PtAs2 in Pa-3 by DFT (r2SCAN) → rate of change of the top mode's frequency with pressure 2.4 cm-1/GPa, mode Grüneisen parameter of the highest-frequency phonon 1.26, min. Grüneisen γ (modes ≥ 50 cm-1) 0.8, B 153 GPa [experimental value: bulk modulus = 224 GPa (cubic pyrite, powder, synchrotron X-ray diffraction in diamond anvil cell)]
Zr8C5N3 in R-3m, no. 166 by DFT (r2SCAN) → rate of change of the top mode's frequency with pressure 3.2 cm-1/GPa, mode Grüneisen parameter of the highest-frequency phonon 1.19, min. Grüneisen γ (modes ≥ 50 cm-1) 1.19, B 243 GPa
SnCrPdO6 in P42nm, no. 102 by DFT (r2SCAN) → rate of change of the top mode's frequency with pressure 5.6 cm-1/GPa, mode Grüneisen parameter of the highest-frequency phonon 1.67, min. Grüneisen γ (modes ≥ 50 cm-1) -7.1, B 227 GPa
PtMgSi in Pnma, no. 62 by DFT (r2SCAN) → rate of change of the top mode's frequency with pressure 6.1 cm-1/GPa, mode Grüneisen parameter of the highest-frequency phonon 2.00, min. Grüneisen γ (modes ≥ 50 cm-1) 1.3, B 128 GPa
TiHfO4 in P-1, no. 2 by DFT (r2SCAN) → rate of change of the top mode's frequency with pressure 3.5 cm-1/GPa, mode Grüneisen parameter of the highest-frequency phonon 0.70, B 161 GPa [experimental value: TiHfO4 (columbite-type (alpha-PbO2), disordered cations, Pbcn): bulk modulus = 147 GPa (ceramic, 300 K, high-pressure x-ray diffraction)]
Ca4PdO6 in R-3c by DFT (r2SCAN) → rate of change of the top mode's frequency with pressure 5.1 cm-1/GPa, mode Grüneisen parameter of the highest-frequency phonon 1.02, min. Grüneisen γ (modes ≥ 50 cm-1) 0.66, B 119 GPa
Tm2BaO4 in Pnma, no. 62 by DFT (r2SCAN) → rate of change of the top mode's frequency with pressure 5.4 cm-1/GPa, mode Grüneisen parameter of the highest-frequency phonon 1.25, min. Grüneisen γ (modes ≥ 50 cm-1) 0.3, B 135 GPa
orthorhombic Ti2La2O7 in Cmc21, no. 36 by DFT (r2SCAN) → rate of change of the top mode's frequency with pressure 0.4 cm-1/GPa, mode Grüneisen parameter of the highest-frequency phonon 0.07, B 133 GPa
YNiB4 in I4/mmm by DFT (r2SCAN) → rate of change of the top mode's frequency with pressure 7.7 cm-1/GPa, mode Grüneisen parameter of the highest-frequency phonon 1.33, min. Grüneisen γ (modes ≥ 50 cm-1) 0.58, B 195 GPa
clinopyroxene ZnSiO3 in C2/c by DFT (r2SCAN) → rate of change of the top mode's frequency with pressure -1.6 cm-1/GPa, mode Grüneisen parameter of the highest-frequency phonon -0.10, B 68 GPa [experimental value: bulk modulus = 75 GPa (clinopyroxene HT-C2/c)]
Au3AsS3 in R3c, no. 161 by DFT (r2SCAN) → rate of change of the top mode's frequency with pressure 0.7 cm-1/GPa, mode Grüneisen parameter of the highest-frequency phonon 0.06, min. Grüneisen γ (modes ≥ 50 cm-1) 0.0, B 35 GPa
V3Ta2Si in P63/mmc, no. 194 by DFT (r2SCAN) → rate of change of the top mode's frequency with pressure 3.4 cm-1/GPa, mode Grüneisen parameter of the highest-frequency phonon 1.59, min. Grüneisen γ (modes ≥ 50 cm-1) 0.94, B 203 GPa
Ir7Sc4Si6 in Im-3m, no. 229 by DFT (r2SCAN) → rate of change of the top mode's frequency with pressure 3.7 cm-1/GPa, mode Grüneisen parameter of the highest-frequency phonon 1.87, min. Grüneisen γ (modes ≥ 50 cm-1) 1.26, B 203 GPa
Ta4AlC3 in P63/mmc by DFT (r2SCAN) → rate of change of the top mode's frequency with pressure 3.1 cm-1/GPa, mode Grüneisen parameter of the highest-frequency phonon 1.13, min. Grüneisen γ (modes ≥ 50 cm-1) 0.89, B 247 GPa [experimental value: bulk modulus = 261 GPa (powder, anvil cell compression)]
BiAgP2Se6 in R-3, no. 148 by r²SCAN+rVV10 → rate of change of the top mode's frequency with pressure 2.8 cm-1/GPa, mode Grüneisen parameter of the highest-frequency phonon 0.14, min. Grüneisen γ (modes ≥ 50 cm-1) 0.07, B 23 GPa
PtLa6O12 in R-3, no. 148 by DFT (r2SCAN) → rate of change of the top mode's frequency with pressure 4.6 cm-1/GPa, mode Grüneisen parameter of the highest-frequency phonon 0.94, min. Grüneisen γ (modes ≥ 50 cm-1) 0.65, B 125 GPa
Cu3Au-type Ni3Mn by DFT (r2SCAN) → rate of change of the top mode's frequency with pressure 3.2 cm-1/GPa, mode Grüneisen parameter of the highest-frequency phonon 2.01, min. Grüneisen γ (modes ≥ 50 cm-1) 1.75, B 189 GPa
wurtzite BeO by DFT (r2SCAN) → rate of change of the top mode's frequency with pressure 3.1 cm-1/GPa, mode Grüneisen parameter of the highest-frequency phonon 0.77, min. Grüneisen γ (modes ≥ 50 cm-1) 0.13, B 226 GPa [experimental value: bulk modulus = 212 GPa (wurtzite, K' fixed at 4)]
ZnCu2SiSe4 in Pmn21, no. 31 by DFT (r2SCAN) → rate of change of the top mode's frequency with pressure 6.1 cm-1/GPa, mode Grüneisen parameter of the highest-frequency phonon 1.05, min. Grüneisen γ (modes ≥ 50 cm-1) -1.3, B 71 GPa
Rh3HfB in Pm-3m, no. 221 by DFT (r2SCAN) → rate of change of the top mode's frequency with pressure 5.0 cm-1/GPa, mode Grüneisen parameter of the highest-frequency phonon 2.13, min. Grüneisen γ (modes ≥ 50 cm-1) 1.6, B 243 GPa
MnBaF5 in P212121, no. 19 by r²SCAN+U → rate of change of the top mode's frequency with pressure 5.2 cm-1/GPa, mode Grüneisen parameter of the highest-frequency phonon 0.36, min. Grüneisen γ (modes ≥ 50 cm-1) -0.8, B 44 GPa
CaO2 in Pna21, no. 33 by DFT (r2SCAN) → rate of change of the top mode's frequency with pressure 4.6 cm-1/GPa, mode Grüneisen parameter of the highest-frequency phonon 0.53, min. Grüneisen γ (modes ≥ 50 cm-1) 0.0, B 101 GPa
C14 Laves phase Tc2Er by DFT (r2SCAN) (remark: In frozen waves, with the same functional and other k-points, the mode nearest to the one at 44 cm⁻¹ lies at 57, so that frequency is doubtful) → rate of change of the top mode's frequency with pressure 3.8 cm-1/GPa, mode Grüneisen parameter of the highest-frequency phonon 2.62, min. Grüneisen γ (modes ≥ 50 cm-1) -0.1, B 183 GPa
Ca2Sb in I4/mmm, no. 139 by r²SCAN+rVV10 → rate of change of the top mode's frequency with pressure 5.0 cm-1/GPa, mode Grüneisen parameter of the highest-frequency phonon 0.84, min. Grüneisen γ (modes ≥ 50 cm-1) 0.7, B 39 GPa